As measured, unstrained MgSe (phase not stated) has a refractive index of 2.44 (at 589 nm). When zincblende MgSe (-1.5% (001) biaxial strain) is calculated with DSH, the absorption edge at α = 10 μm⁻¹ is 5.413 eV, the R(589 nm) is 11.79 %, the real refractive index (589 nm) is 2.046, the extinction coefficient at 589 nm is 0.000, the real refractive index (193 nm) is 3.334 and the extinction coefficient at 193 nm is 0.763.
We ran DFT-LDA on BaCdO2 (P4/nmm) and found that its absorption edge at α = 10 μm⁻¹ is 2.736 eV, its R(589 nm) is 18.75 %, its real refractive index (589 nm) is 2.500, its extinction coefficient at 589 nm is 0.239, its real refractive index (193 nm) is 1.829 and its extinction coefficient at 193 nm is 1.256.
We ran r2SCAN meta-GGA on rhombohedral Sc4Si3GeO14 (R-3m) and found that its absorption edge at α = 10 μm⁻¹ is 5.189 eV, its R(589 nm) is 12.20 %, its real refractive index (589 nm) is 2.073, its extinction coefficient at 589 nm is 0.000, its real refractive index (193 nm) is 2.387 and its extinction coefficient at 193 nm is 0.974.
We ran SCAN+rVV10 on orthorhombic Ca2CdPBi (Cmc2_1) and found that its absorption edge at α = 10 μm⁻¹ is 1.871 eV, its R(589 nm) is 40.56 %, its real refractive index (589 nm) is 4.384, its extinction coefficient at 589 nm is 0.718, its real refractive index (193 nm) is 1.098 and its extinction coefficient at 193 nm is 1.829.
When cubic Sr2SnPtO6 (Fm-3m) is calculated with sX-LDA, the absorption edge at α = 10 μm⁻¹ is 3.875 eV, the R(589 nm) is 14.57 %, the real refractive index (589 nm) is 2.235, the extinction coefficient at 589 nm is 0.003, the real refractive index (193 nm) is 2.260 and the extinction coefficient at 193 nm is 1.166.
We ran optPBE-vdW on TiGeO4 (I-4) and found that its absorption edge at α = 10 μm⁻¹ is 4.605 eV, its R(589 nm) is 7.333 %, its real refractive index (589 nm) is 1.743, its extinction coefficient at 589 nm is 0.000, its real refractive index (193 nm) is 1.831 and its extinction coefficient at 193 nm is 1.438.
We ran HSE06 hybrid DFT on tetragonal RbKCdO2 (I4mm) and found that its absorption edge at α = 10 μm⁻¹ is 4.211 eV, its R(589 nm) is 7.875 %, its real refractive index (589 nm) is 1.780, its extinction coefficient at 589 nm is 0.000, its real refractive index (193 nm) is 1.806 and its extinction coefficient at 193 nm is 1.064.
When hexagonal KAs4N3O6 (P6/mmm) is calculated with r²SCAN+rVV10, the absorption edge at α = 10 μm⁻¹ is 4.223 eV, the R(589 nm) is 11.53 %, the real refractive index (589 nm) is 2.028, the extinction coefficient at 589 nm is 0.000, the real refractive index (193 nm) is 2.143 and the extinction coefficient at 193 nm is 0.802.
We ran DFT (PBEsol) on fergusonite LuNbO4 (C2/c) (+3% (001) biaxial strain) and found that its absorption edge at α = 10 μm⁻¹ is 4.312 eV, its R(589 nm) is 16.24 %, its real refractive index (589 nm) is 2.350, its extinction coefficient at 589 nm is 0.000, its real refractive index (193 nm) is 2.716 and its extinction coefficient at 193 nm is 0.947.
We ran r2SCAN meta-GGA on monoclinic SnSeO5 (C2/c) and found that its absorption edge at α = 10 μm⁻¹ is 4.120 eV, its R(589 nm) is 9.867 %, its real refractive index (589 nm) is 1.916, its extinction coefficient at 589 nm is 0.000, its real refractive index (193 nm) is 2.024 and its extinction coefficient at 193 nm is 0.574.
We ran TASK on orthorhombic BiInS3 (Cmc2_1) and found that its absorption edge at α = 10 μm⁻¹ is 3.267 eV, its R(589 nm) is 22.69 %, its real refractive index (589 nm) is 2.820, its extinction coefficient at 589 nm is 0.000, its real refractive index (193 nm) is 1.517 and its extinction coefficient at 193 nm is 1.869.
We ran r2SCAN meta-GGA on monoclinic YScC3N6 (Cm) and found that its absorption edge at α = 10 μm⁻¹ is 3.454 eV, its R(589 nm) is 17.13 %, its real refractive index (589 nm) is 2.412, its extinction coefficient at 589 nm is 0.000, its real refractive index (193 nm) is 1.970 and its extinction coefficient at 193 nm is 1.005.
When orthorhombic Pb2SnHf3O9 (Cmmm) is calculated with evGW@r²SCAN, the absorption edge at α = 10 μm⁻¹ is 3.743 eV, the R(589 nm) is 19.36 %, the real refractive index (589 nm) is 2.571, the extinction coefficient at 589 nm is 0.000, the real refractive index (193 nm) is 2.497 and the extinction coefficient at 193 nm is 1.679.
When tetragonal Fr2NiH4 (I4/mmm) (at 3 gigapascals) is calculated with HSE06 hybrid DFT, the absorption edge at α = 10 μm⁻¹ is 4.301 eV, the R(589 nm) is 9.103 %, the real refractive index (589 nm) is 1.864, the extinction coefficient at 589 nm is 0.000, the real refractive index (193 nm) is 1.557 and the extinction coefficient at 193 nm is 0.471.
Experiment gives GeTe (distorted rock-salt, R3m) a refractive index of 6 (electronic part, low-frequency (long-wavelength) limit). When beta-GeTe is calculated with DFT-LDA, the absorption edge at α = 10 μm⁻¹ is 0.501 eV, the R(589 nm) is 80.89 %, the real refractive index (589 nm) is 2.785, the extinction coefficient at 589 nm is 6.631, the real refractive index (193 nm) is 1.734 and the extinction coefficient at 193 nm is 2.317.
When rhombohedral SrBi2TiO6 (R3) is calculated with r2SCAN meta-GGA, the absorption edge at α = 10 μm⁻¹ is 3.281 eV, the R(589 nm) is 19.55 %, the real refractive index (589 nm) is 2.585, the extinction coefficient at 589 nm is 0.000, the real refractive index (193 nm) is 2.094 and the extinction coefficient at 193 nm is 1.752.
We ran DFT (PBEsol) on trigonal BaPb2Te3 (P-3m1) (+1% biaxial strain parallel to (0001), zero out-of-plane strain) and found that its absorption edge at α = 10 μm⁻¹ is 1.761 eV, its R(589 nm) is 52.54 %, its real refractive index (589 nm) is 5.770, its extinction coefficient at 589 nm is 1.673, its real refractive index (193 nm) is 1.324 and its extinction coefficient at 193 nm is 1.262.
Experimentally, As2S3 (amorphous) at ambient pressure has a refractive index of 2.4 (infrared). We ran HSE06+D3(BJ) on anorpiment (As2S3) (P-1) (at 0.5 gigapascals) and found that its absorption edge at α = 10 μm⁻¹ is 3.266 eV, its R(589 nm) is 22.42 %, its real refractive index (589 nm) is 2.799, its extinction coefficient at 589 nm is 0.000, its real refractive index (193 nm) is 2.364 and its extinction coefficient at 193 nm is 1.962.
We ran r2SCAN meta-GGA on tetragonal HfZr3O8 (I-42m) (+1.5% biaxial strain parallel to (100), zero out-of-plane strain) and found that its absorption edge at α = 10 μm⁻¹ is 5.002 eV, its R(589 nm) is 15.13 %, its real refractive index (589 nm) is 2.273, its extinction coefficient at 589 nm is 0.000, its real refractive index (193 nm) is 2.983 and its extinction coefficient at 193 nm is 1.057.
We ran HSE06 hybrid DFT on tetragonal BaSrZn2Cl8 (I-4) and found that its absorption edge at α = 10 μm⁻¹ is 6.553 eV, its R(589 nm) is 7.519 %, its real refractive index (589 nm) is 1.756, its extinction coefficient at 589 nm is 0.000, its real refractive index (193 nm) is 2.212 and its extinction coefficient at 193 nm is 0.077.
We ran evGW0@r²SCAN on rhombohedral GeCl3 (R-3) and found that its absorption edge at α = 10 μm⁻¹ is 7.132 eV and its extinction coefficient at 589 nm is 0.000.
In experiments on Ge3N4 (Fd-3m), the refractive index is 2.4 (Brillouin scattering combined with laser ultrasonics). When gamma-Ge3N4 (Fd-3m) is calculated with HSE06 hybrid DFT, the absorption edge at α = 10 μm⁻¹ is 5.272 eV, the R(589 nm) is 16.46 %, the real refractive index (589 nm) is 2.366, the extinction coefficient at 589 nm is 0.000, the real refractive index (193 nm) is 3.006 and the extinction coefficient at 193 nm is 0.521.
We ran RS-DDH on cubic Ti4Co3IrAs4 (P-43m) and found that its absorption edge at α = 10 μm⁻¹ is 2.183 eV, its R(589 nm) is 50.09 %, its real refractive index (589 nm) is 5.830, its extinction coefficient at 589 nm is 0.266, its real refractive index (193 nm) is 2.043 and its extinction coefficient at 193 nm is 2.326.
We ran DSH on Mg2SnSiN4 (I-42m) and found that its absorption edge at α = 10 μm⁻¹ is 4.741 eV, its R(589 nm) is 13.01 %, its real refractive index (589 nm) is 2.128, its extinction coefficient at 589 nm is 0.000, its real refractive index (193 nm) is 2.793 and its extinction coefficient at 193 nm is 0.760.